Formula  Space group  System  Functional  Result  measured
Al4Si3O12  C2/m  -  DFT (r2SCAN)  shear modulus 138 GPa; Young's modulus 347 GPa  -
rhombohedral Al4Na11KF24  R3  -  DFT (r2SCAN)  static dielectric constant 8.4  -
orthorhombic Bi5Y6Te7(010) surface  C222  -  r2SCAN+rVV10  work function 4.32 eV  -
orthorhombic Cu2Si2As3P  Cmm2  -  DFT (r2SCAN)  root-mean-square Fermi velocity 5.61 10⁵ m/s; plasma frequency along a 4.33 eV; plasma frequency along b 3.97 eV; plasma frequency along c 2.40 eV  -
orthorhombic Fe2CoS3  Pmmn  -  r2SCAN with the gap of HSE06, with independent particles  film's extinction coefficient k at 193 nm 0.80; film's refractive index n at 193 nm 1.95  -
hexagonal Ta2CaNaO4F  P-6c2  -  DFT (r2SCAN)  density 7.63 g/cm³; energy above competing phases 100 meV/atom; cohesive energy 6.33 eV/atom  -
triclinic GeTe2S8O18F6  P-1  -  HSE06+D3  formation energy -1.32 eV/atom  -
Pd3PtI4Br4  P21  -  DFT (r2SCAN)  shear modulus 6 GPa; Young's modulus 14 GPa  -
chalcopyrite BeSiP2  -  -  hybrid DFT (HSE06)  theoretical least direct gap 1.85 eV  -
tetragonal TcZrGe  P4/nmm  -  DFT (r2SCAN)  largest atomic moment 0.77 μB; magnetisation 0.22 T; size of the spin polarisation at Fermi level 21 %; lead of parallel spins over the best other order 18.6 meV per magnetic atom  -
tetragonal FeO2  I-42d  -  r2SCAN+U  volume 14.7 Å³/atom  FeO2 (P1): volume 14.21 Å³/atom (diffraction)
NbMo4N3  C2/m  -  DFT (LDA)  theoretical band gap 0.00 eV  -
triclinic Sm2Hg2W3O16Se  P1  -  r2SCAN+rVV10  formation energy -2.19 eV/atom  -
rhombohedral WO2  R3m  -  r2SCAN+rVV10  bulk modulus 121 GPa  -
rhombohedral Os4Te3Se5  R3  element: Te  r2SCAN+rVV10, harmonic  root-mean-square displacement of Te along one axis at 298 K by r2SCAN with dispersion forces 0.053 Å  -
monoclinic AuAgSb2Te2  Cc  temperature: 300, bands: hse06, carriers: holes, doping: 19  strained cells' levels (r2SCAN, without spin-orbit coupling)  holes' deformation potential 2.6 eV  -